Calculated properties

Compound  Symmetry  Case  measured  Functional  Remark  Result
Ta$_{2}$MoSe$_{2}$Te$_{4}$  P3m1  -  -  r2SCAN+rVV10  -  density of electronic states g(E) within roughly 0.2 eV on either side of the Fermi level 0.668 states/eV per atom
Co-Ni-Ag compound CoNi$_{4}$Ag$_{3}$  P4mm  -  -  DFT-LDA  -  net spin moment 0.46 Bohr magnetons per atom
C20H20F6O4PS12  P-1  -  volume 12.20 Å³/atom (293 K, diffraction)  r2SCAN+D3(BJ)  -  mean atomic volume 11.7 Å3/atom
Y$_{3}$Cu$_{3}$SeS$_{5}$  P31m  -  -  r2SCAN meta-GGA  -  CBM effective mass 0.80 m_0
BaFeSeO6  P312, #149  on the lattice of BaFeTeO6  -  M08-SO  -  net spin moment 0.22 Bohr magnetons per atom
Si$_{4}$CSn$_{2}$Ge  P1  Cm order with 33% unlike pairs  -  PET-OMAD-S (machine-learned potential)  -  energy relative to the Cm ordering with 100% unlike pairs -3.191 meV atom⁻¹
AlAsSiS  P3m1  -  -  r2SCAN+D3(BJ)  -  lattice parameter a 3.632 Å; length of lattice vector c 7.848 Å; D$_{calc}$ 3.001 g/cm3; ⟨d$_{NN}$⟩ 2.340 Å
Cs$_{3}$KF$_{4}$ (cesium potassium fluoride)  R3m  -  -  HSE06+BSE  -  binding energy E$_{b}$ of the lowest-energy direct exciton 1.190 eV; lowest bright exciton energy 5.774 eV; refractive index at 589 nm including excitonic effects 1.572
BaTa4C6  P4/mmm  -  -  vdW-DF3-opt2  -  density of electronic states g(E) within roughly 0.4 eV on either side of the Fermi level 0.546 states/eV per atom
GeTa$_{4}$C$_{4}$Sn  I-4  -  -  WC  -  theoretical band-gap energy 0.00 eV
Zr-Cu-Cd compound ZrCu$_{4}$Cd  F-43m  on the lattice of ZrCu4Zn  -  r2SCAN meta-GGA  -  Poisson's ratio (Hill) 0.304; longitudinal wave speed c$_{L}$ in a polycrystal 5.581 km/s; transverse sound velocity v$_{t}$ of the polycrystalline aggregate 2.963 km/s; Debye temperature Θ$_{D}$ from the average sound velocity 413.4 K
Pt-Al compound Pt$_{2}$Al  Pnma  -  -  MEAM (force field)  -  mean atomic volume 14.5 Å3/atom
Nb2TiN3  Immm  -  -  r2SCAN meta-GGA  -  lattice parameter a 3.052 Å; lattice constant b 4.348 Å; length of lattice vector c 9.334 Å; D$_{calc}$ 7.392 g/cm3; ⟨d$_{NN}$⟩ 2.139 Å; d$_{min}$(Nb–first shell) 2.182 Å
Ti$_{3}$NiTe$_{6}$ (titanium nickel telluride)  R-3  -  -  r2SCAN meta-GGA  -  mean atomic volume 24.2 Å3/atom
C$_{7}$H$_{10}$O$_{5}$  P2$_{1}$  at 6 GPa  C7H10O5 (P21) at ambient pressure: volume 8.64 Å³/atom (293 K, diffraction)  PET-OMAD-S+D3(BJ) (machine-learned potential)  -  mean atomic volume 6.9 Å3/atom
PbHgSe2  Amm2  at 4 GPa  -  r2SCAN+rVV10  -  lattice parameter a 4.331 Å; lattice constant b 3.902 Å; length of lattice vector c 11.49 Å; D$_{calc}$ 9.679 g/cm3; ⟨d$_{NN}$⟩ 2.805 Å; d$_{min}$(Se–first shell) 2.690 Å
HfTa$_{2}$NbC$_{3}$ (hafnium tantalum niobium carbide)  R3m  -  -  r2SCAN meta-GGA  -  density of electronic states g(E) within roughly 0.2 eV on either side of the Fermi level 0.521 states/eV per atom
NaAlSiO$_{4}$  C2  -  NaAlSiO4 (calcium ferrite type, Pnma): bulk modulus 185 GPa (third-order Birch-Murnaghan fit, K0 and K0' both refined, X-ray diffraction)  SevenNet-l3i5 (machine-learned potential)  -  incompressibility 53 GPa
Ba5As2OTe  P4/mmm  -  -  PBEsol+D3(BJ)  -  theoretical minimum direct band gap 0.447 eV
Rb5AgO2Se  P4/mmm  -  -  HSE06 hybrid DFT  -  mean atomic volume 33.0 Å3/atom
Mo-Ru-Zn compound MoRu$_{2}$Zn  Fm-3m  -  -  HSEsol  without LO-TO splitting  highest Γ-point phonon frequency 255 1/cm
Pd-Pt compound PdPt$_{4}$  C2/m  -  -  SevenNet-l3i5 (machine-learned potential)  -  incompressibility 234 GPa
Ba2OTe  P4/nmm  -  -  r2SCAN meta-GGA  -  CBM effective mass 0.39 m_0
distorted-rutile niobium dioxide  I4$_{1}$/a  +0.5% biaxial strain in the (001) plane  -  HSE06 hybrid DFT  without LO-TO splitting  highest Γ-point phonon frequency 831 1/cm